{"formula": "Rh2PdGa", "sg": "I4/mmm", "xc": "DFT-PBEsol", "enthalpy of formation [eV/atom]": -0.29}
{"formula": "trigonal Cu4SSeTe2", "sg": "P3m1", "xc": "DFT-PBEsol", "enthalpy of formation [eV/atom]": -0.05}
{"formula": "Cd3Zn2Al", "sg": "Cmmm", "xc": "SG4", "enthalpy of formation [eV/atom]": 0.13}
{"formula": "Ca2In4Si3Ge", "sg": "Cm", "xc": "PET-MAD-S 1.6 (machine-learned potential)", "enthalpy of formation [eV/atom]": -0.24}
{"formula": "orthorhombic MgCd2S3", "sg": "Immm", "xc": "MACE-MPA-0 (machine-learned potential)", "enthalpy of formation [eV/atom]": -0.80}
{"formula": "rhombohedral Sr2CoCu", "sg": "R3m", "xc": "DFT (r2SCAN)", "remark": "doubtful: the cell isn't fully relaxed", "enthalpy of formation [eV/atom]": 0.16}
{"formula": "orthorhombic In2GaBSb2P2", "sg": "Pmm2", "xc": "DFT-PBEsol", "enthalpy of formation [eV/atom]": 0.10}
{"formula": "monoclinic Ag2In", "sg": "C2/c", "xc": "DFT (r2SCAN)", "enthalpy of formation [eV/atom]": -0.05}
{"formula": "tetragonal KSrNb2O6", "sg": "P4/mmm", "xc": "SevenNet-0 (machine-learned potential)", "enthalpy of formation [eV/atom]": -2.67}
{"formula": "CdZn4Se3Te2", "sg": "Imm2", "xc": "DFT-PBEsol", "enthalpy of formation [eV/atom]": -0.52}
{"formula": "cubic Ca2ScAuO6", "sg": "Fm-3m", "xc": "DFT-PBEsol", "enthalpy of formation [eV/atom]": -2.07}
{"formula": "triclinic MnCr2S4", "sg": "P-1", "xc": "PET-OMat-S (machine-learned potential)", "remark": "doubtful", "enthalpy of formation [eV/atom]": -0.68}
{"formula": "tetragonal MgIr4Zn2Ga", "sg": "P4/mmm", "xc": "optPBE-vdW", "enthalpy of formation [eV/atom]": -0.29}
{"formula": "orthorhombic ordered Pd2Si0.5Ge0.5", "sg": "Imma", "xc": "BEEF-vdW", "enthalpy of formation [eV/atom]": -0.50}
{"formula": "h-BN", "sg": "P63/mmc", "measured": "formation enthalpy = -254.4 kJ/mol, or -1.318 eV/atom (hexagonal, 298 K)", "xc": "hybrid DFT (HSE06)", "remark": "doubtful: it includes the strain energy of another functional's geometry", "enthalpy of formation [eV/atom]": -1.32}
{"formula": "eta-AuSn4", "sg": "Ccce", "measured": "AuSn4 (Aea2): formation enthalpy = -39.5 kJ/mol (solution calorimetry)", "xc": "PET-OMat-S (machine-learned potential)", "enthalpy of formation [eV/atom]": -0.09}
{"formula": "La2Al2S", "sg": "R-3m", "xc": "mBEEF", "enthalpy of formation [eV/atom]": -1.26}
{"formula": "rhombohedral Al7As6Sb", "sg": "R3m", "xc": "r²SCAN+D3(BJ)-ATM", "remark": "doubtful: it includes the strain energy of another functional's geometry", "enthalpy of formation [eV/atom]": -0.53}
{"formula": "trigonal Ni3Al2Sn", "sg": "P-3m1", "xc": "DFT-PBEsol", "enthalpy of formation [eV/atom]": -0.45}
{"formula": "tetragonal Mg3PdZn2", "sg": "P4/mmm", "xc": "r²SCAN+D3(BJ)+SOC", "enthalpy of formation [eV/atom]": -0.32}
{"formula": "BaSr3Cu4Sb4", "sg": "C2/m", "xc": "DFT-PBEsol", "enthalpy of formation [eV/atom]": -0.70}
{"formula": "tetragonal MgZrNi2", "sg": "P4/mmm", "xc": "hybrid DFT (HSE06)", "enthalpy of formation [eV/atom]": -0.28}
{"formula": "orthorhombic Zn3Se2Te", "sg": "C222", "xc": "DFT (LDA)", "remark": "doubtful: it includes the strain energy of another functional's geometry", "enthalpy of formation [eV/atom]": -0.55}
{"formula": "tetragonal GaGe2P", "sg": "I-42d", "xc": "DFT (LDA)", "remark": "doubtful: it includes the strain energy of another functional's geometry", "enthalpy of formation [eV/atom]": -0.04}